## Zr₂TaNbO₈F₂ [P2], (001) biaxial strain, ε_∥ = +2.25%, ε_⊥ = 0
HSE06 results
lowest optical phonon at the zone centre (negative if imaginary): 97.71 cm⁻¹

## NaAgSeTe₂ [C2/c]
PBEsol results
volume: 28.7 Å³/atom

## YAlN₂ [P3m1], [11̄00] axis strained uniaxially by +1.5%
PBEsol on HSE06 bands with spin–orbit coupling results
electron mobility at 300 K (mean over directions): 371.8 cm²/(V s)
electron mobility at 300 K (along the stress): 410.7 cm²/(V s)
electron mobility at 300 K (across the stress, on average): 352.4 cm²/(V s)

## SrCd2GeSi [Fmm2]
r2SCAN results
density of states within about 0.4 eV of the Fermi level: 0.280 states/eV per atom
highest zone-centre vibration of the computed cell: 330.0 cm⁻¹

## V₄AlSnC₂ [P6̄m2]
PET-MAD-S 1.6 (machine-learned potential) results
bulk modulus: 151 GPa

## BaZnGa [P6̄m2]
r2SCAN results
formation energy: -0.36 eV/atom

## WMoS₃Se [P3m1], at 2 GPa
r2SCAN+rVV10 results
volume: 18.0 Å³/atom

## KIrS₂ [R3̄m]
PBEsol results
formation energy: -0.78 eV/atom

## half-Heusler TiIrSb
AM05 results
theoretical band gap: 0.79 eV
experiment: optical gap 2.4 eV (diffuse reflectance)

## HgF₂ [Pnma]
r2SCAN results
lowest optical phonon at the zone centre (negative if imaginary): 39.01 cm⁻¹

## Sc₂CF₂ [P3̄m1]
HSE06+D3(BJ) results
volume: 12.0 Å³/atom

## Cs₂Be₂BrCl₅ [Cm]
PBEsol results
bulk modulus: 11 GPa

## YIr2GeP [I4mm]
r2SCAN results
volume: 16.5 Å³/atom

## Cd₄Bi₂O [I4/mmm]
MACE-MPA-0 (machine-learned potential) results
lowest optical phonon at the zone centre (negative if imaginary): 30.16 cm⁻¹

## CuO [P3m1]
r2SCAN+D3(BJ) results
remark: doubtful: a missing or small moment may come from starting with too little spin, or none
density of states within about 0.4 eV of the Fermi level: 1.076 states/eV per atom

## KRbAl₂Se₄ [Pm]
PBEsol results
electron effective mass: 0.29 m_e